Formula & Symmetry & System & Method & Remark & Result & experiment \\
\hline
orthorhombic Fe2MnB4 & Immm & - & r²SCAN & - & highest magnetic moment on any atom 2.42 μ_B; saturation magnetisation μ_0M_s 0.00 T; absolute spin polarisation at the Fermi level 0.00 %; min(E_non-FM) − E_FM -34 meV per magnetic atom & - \\
cubic InZnSc & F-43m & - & SCAN & - & net magnetization 0.00 μB per atom & - \\
monoclinic Cr3MgS4 & C2/c & - & HSE06 & - & calculated electronic band gap 1.72 eV & - \\
trigonal AuPd2Ni2 & P-3 & - & r²SCAN & the magnetic order is undecided & net magnetization 0.37 μB per atom & - \\
orthorhombic CPN3 & P2_12_12_1 & - & r2SCAN+rVV10 & - & formation energy -0.17 eV per atom & - \\
Co2TiS4 & P-3m1 & - & r²SCAN & - & shear modulus 15 GPa; Young's modulus 39 GPa & - \\
monoclinic Fe2Mg2Se5 & C2 & - & r2SCAN+rVV10 & - & highest magnetic moment on any atom 3.25 μ_B; saturation magnetisation μ_0M_s 0.00 T; min(E_non-FM) − E_FM -301 meV per magnetic atom & - \\
monoclinic Bi2PN & P2_1 & - & r2SCAN+rVV10 & - & cell volume per atom 24.5 Å³/atom & - \\
tetragonal Co6B & P4/mbm & - & r²SCAN & - & ρ 8.71 g/cm3; decomposition energy ΔE_d (compound minus competing phases) 40 meV/atom; crystal binding energy relative to isolated atoms 4.98 eV per atom; D(E_F) 0.63 per eV per atom & - \\
cubic FeF3 & P4_332 & - & r2SCAN+U & - & cell volume per atom 14.9 Å³/atom & FeF3 (R-3c): volume = 12.98 Å³/atom (diffraction) \\
orthorhombic GaCuSiP3 & Pnnm & non-spin-polarized & r2SCAN+rVV10 & - & formation energy -0.27 eV per atom & - \\
Li3FeN2 & Ibam & - & LDA & - & formation energy -0.67 eV per atom & - \\
tetragonal W5Ge3 & I4/mcm & - & the learned potential PET-MAD, at its own relaxed structure and not DFT's & - & V_0 (MLIP-relaxed structure) 15.07 Å³/atom; MLFF-predicted E_form after MLFF relaxation 0.215 eV per atom; formation energy with respect to competing phases, with relaxations and energies from the same ML interatomic potential 215 meV/atom & - \\
monoclinic Ag5H2F12 & P2_1/c & - & HSE06 & - & calculated electronic band gap 2.45 eV & - \\
trigonal Ru2Co & P-3m1 & - & PBEsol & - & shear modulus 166 GPa; Young's modulus 420 GPa & - \\
orthorhombic HfYLaSe5 & Cmc2_1 & - & r2SCAN+rVV10 & - & calculated smallest direct gap 1.11 eV & - \\